Simulation summary

[DFT (PBE)] Rh3O5F (Pmn2_1, No. 31): modulus of rigidity = 72 GPa, tensile modulus = 193 GPa
[DFT (r2SCAN)] AgTe3 (C2, No. 5): net spin moment = 0.00 μB per atom
[r2SCAN+rVV10] YPt2Sn (P63/mmc): crystallographic density Dx = 12.46 g/cm3, E_hull (compound itself excluded from the hull) = -39 meV/atom, E_coh = 6.10 eV atom⁻¹, N(EF) = 0.44 per eV per atom
[DFT (r2SCAN)] ZrTaWB6 (P6_3/mmc, No. 194): crystallographic density Dx = 10.32 g/cm3, E_hull (compound itself excluded from the hull) = 129 meV/atom, E_coh = 7.13 eV atom⁻¹, N(EF) = 0.35 per eV per atom
[r2SCAN+U] Sr6Mn3O11 (Immm, No. 71): net spin moment = 0.00 μB per atom
[r2SCAN+rVV10] AgAuF4 (silver tetrafluoroaurate) (I4/mcm, No. 140): crystallographic density Dx = 7.36 g/cm3, E_hull (compound itself excluded from the hull) = -80 meV/atom, E_coh = 3.05 eV atom⁻¹
[r2SCAN+rVV10] KTiF4 (Cmcm, No. 63): calculated bandgap energy = 1.07 eV
[PBE+U] CaCu3Mn4O12 (Im-3, No. 204): volume per atom = 10.1 Å3/atom; vs experiment: volume = 9.49 Å³/atom (diffraction)
[r2SCAN+rVV10] CsCuUSe3 (Cmcm, No. 63): enthalpy of formation = -1.35 eV atom⁻¹
[r2SCAN+rVV10] IrTeI (Pnma, No. 62): volume per atom = 28.9 Å3/atom
[DFT (r2SCAN)] LaCo4Ni5Zn4 (I4/mcm, No. 140): volume per atom = 13.2 Å3/atom
[DFT (r2SCAN)] PtBe2Al (I4/mmm, No. 139): net spin moment = 0.00 μB per atom
[DD-r2SCANH with spin-orbit coupling] LiMg2InTe4 (Pmn21): difference between the lowest direct and fundamental band gaps (E_dir − Eg) in DD-r2SCANH = 0.15 eV
[r2SCAN+U] K2CuNiF6 (I4/mmm, No. 139): enthalpy of formation = -2.53 eV atom⁻¹
[DFT (PBEsol)] Ba3Hg2Cd6Zn4 (I4/mmm, No. 139): net spin moment = 0.00 μB per atom
[r2SCAN+U] Co3Cr2F15 (Pnma, No. 62): enthalpy of formation = -2.49 eV atom⁻¹
[DFT (r2SCAN)] PbHgMoO5 (P-1, No. 2): crystallographic density Dx = 7.18 g/cm3, E_coh = 4.42 eV atom⁻¹
[DFT (r2SCAN)] Mn6Be7 (R-3m, No. 166): largest atom-resolved magnetic moment = 2.86 Bohr magnetons, μ0M = 0.00 T, Fermi-level spin polarization magnitude = 0.0 %, energetic preference for ferromagnetism over the lowest-lying alternative ordering = -59 meV per magnetic atom
[DFT (PBEsol)] Lu2HgF8 (C2/m, No. 12): calculated minimum vertical gap between the valence and conduction bands = 3.04 eV
[DFT (r2SCAN)] Li3Mg2Hg (P3m1, No. 156): volume per atom = 18.8 Å3/atom
[r2SCAN+rVV10] YAgSe2 (P2_12_12_1, No. 19): calculated bandgap energy = 1.50 eV
[r2SCAN+rVV10] Cs3Ag3C16Cl6 (Pm): net spin moment = 0.00 μB per atom
[hybrid DFT (HSE06)] Hg2ReO4(OH) (P-1): calculated bandgap energy = 3.46 eV
[DFT (PBE)] Mg2Pt2Sn (P-3m1, No. 164): calculated bandgap energy = 0.00 eV
[DFT (r2SCAN)] Ca3EuN2H2 (R-3m) (remark: the magnetic order is undecided): largest atom-resolved magnetic moment = 6.35 Bohr magnetons, μ0M = 0.62 T, Fermi-level spin polarization magnitude = 74 %, energetic preference for ferromagnetism over the lowest-lying alternative ordering = 0.0 meV per magnetic atom
[HSEsol] BaCdOTe (P6_3mc, No. 186): calculated minimum vertical gap between the valence and conduction bands = 2.49 eV, crystallographic density Dx = 5.98 g/cm3, E_hull (compound itself excluded from the hull) = -50 meV/atom
[r2SCAN+rVV10] Ba2Bi2Se2S3 (Amm2, No. 38): enthalpy of formation = -1.28 eV atom⁻¹
[HSEsol] Cu2SiH2S4 (C2, No. 5): calculated bandgap energy = 3.08 eV
[DFT (r2SCAN)] half-Heusler MnIrSb: K0 = 140 GPa
[DFT (r2SCAN)] InS (R-3m): enthalpy of formation = -0.60 eV atom⁻¹; vs experiment: InS (Pnnm): formation enthalpy = -138.1 kJ/mol (298.15 K)
[DFT (r2SCAN)] Zr5PbBi2 (Ama2, No. 40): volume per atom = 23.7 Å3/atom
[hybrid DFT (HSE06)] SrCaS2 (P4/mmm): volume per atom = 25.5 Å3/atom